According to PBEsol+D3(BJ), InGa5N6 [Cm, No. 8] ((001) biaxial strain, ε = +4.5%) has a computed smallest direct gap of 0.860 eV. According to DFT-PBEsol, Fe3PtNi4 [P4/mmm, No. 123] has a lattice constant a of 5.060 Å, a lattice constant c of 3.567 Å, a density of 10.86 g/cm³ and a mean distance to the nearest neighbour of 2.502 Å. According to DFT (LDA), a two-dimensional structure of Ta3VSe8 has a formation energy of -0.7 eV per atom. According to DFT-PBE, GaAl7N8 [P3m1] (at 4.5 GPa) has an electron effective mass of 0.32 electron masses. At the PBEsol+D3 level, a sheet of BiSbTe3 (+2.4% biaxial strain in its plane) shows an ionization energy of 5.2 eV. According to DFT (r2SCAN), SrGa2 [P6/mmm, No. 191] (+0.8% uniaxial deformation along [1-100]) has a lowest optical phonon at the zone centre (negative if imaginary) of 82.13 cm⁻¹. According to DFT-PBEsol, CaPb2Zr3O9 [Amm2, No. 38] (-1% uniaxial deformation along [010]) has a longest distance from Pb to its first shell of neighbours of 2.340 Å and a mean transverse strain of 0.354 %. At the DFT-PBEsol level, B3AlN4 [P-43m] shows a computed band gap of 3.4 eV. Experiment gives Co (Fm-3m) a Debye temperature of 410 K (cubic). According to revPBE, face-centered cubic Co has an elastic Debye temperature of 493.4 K. At the DFT-PBEsol level, orthorhombic CaCl2 [Pnnm, No. 58] (remark: doubtful: the cell may not be fully relaxed) shows a lowest optical phonon at the zone centre (negative if imaginary) of 16.71 cm⁻¹. According to revPBE, AlNi2Cu2 [R-3m, No. 166] has a density of states within about 0.2 eV of the Fermi level of 0.693 states/eV per atom. At the DFT (r2SCAN) level, ordered Zr0.25Ti0.75Si [Pm, No. 6] shows a volume of 16 Å³ per atom. At the PET-MAD-S 1.6+D3(BJ) (machine-learned potential) level, Cd7S4Se3 [R3m, No. 160] shows a lowest optical phonon at the zone centre (negative if imaginary) of 19.05 cm⁻¹. According to HSE06@PBE, Ba4TeSe3 [Pm-3m] has a computed band gap of 2.6 eV. According to DFT (r2SCAN), YLu3Ni4Sb4 [P-43m, No. 215] has a volume of 20 Å³ per atom. According to DFT (LDA), NiFe [R-3m, No. 166] (remark: doubtful: it includes the strain energy of another functional's geometry) has an energy relative to the C2/m structure of 4.29 meV/atom. Experiment gives ZrSiO4 (amorphous) a band gap of 6.0 eV. At the hybrid DFT (HSE06) level, ZrSiO4 [Cmmm, No. 65] shows a computed band gap of 3.1 eV. At the DFT-PBEsol level, Ag3SI [Pm-3m, No. 221] (remark: doubtful: it includes the strain energy of another functional's geometry) shows a formation energy of 0.0 eV per atom. Experiment gives La3Ni2O7 (Cmcm) an ordered moment of 0.66 μB (powder, for Ni, 4 K, muon spin rotation). At the DFT (r2SCAN) level, La3Ni2O7-2222 [Cmcm, No. 63] shows a largest spin moment on one atom of 1.360 μB. At the PBE0@PBE level, B6Sb [R-3m, No. 166] shows a computed smallest direct gap of 3.836 eV. According to DFT (LDA), SnSi4Ge5 [I-4m2] (+1% uniaxial strain along [110]) has an energy relative to the unstrained cell of 0.736 meV/atom and a uniaxial stress, positive in tension of 1.091 GPa. At the r2SCAN+D3(BJ) level, TaSnPt2S8 [P2/m, No. 10] (cell parameters taken from TaSnPt2Se8) shows a density of states within about 0.4 eV of the Fermi level of 0.481 states/eV per atom. At the DFT (r2SCAN) level, ordered Ge0.5Si0.5O2 [P321, No. 150] shows a lattice constant a of 5.105 Å, a lattice constant c of 8.888 Å, a density of 2.727 g/cm³, a mean distance to the nearest neighbour of 1.659 Å, a shortest distance from Ge to its first shell of neighbours of 1.717 Å and a longest distance from Ge to its first shell of neighbours of 1.743 Å. According to DFT-PBE, FeAg3 [Pm-3m, No. 221] (remark: not the ground state) has a density of states within about 0.2 eV of the Fermi level of 1.432 states/eV per atom, a mean Fermi velocity of 2.348 10⁵ m/s, a spin polarisation near the Fermi level of -76.53 % and a largest spin moment on one atom of 3.006 μB.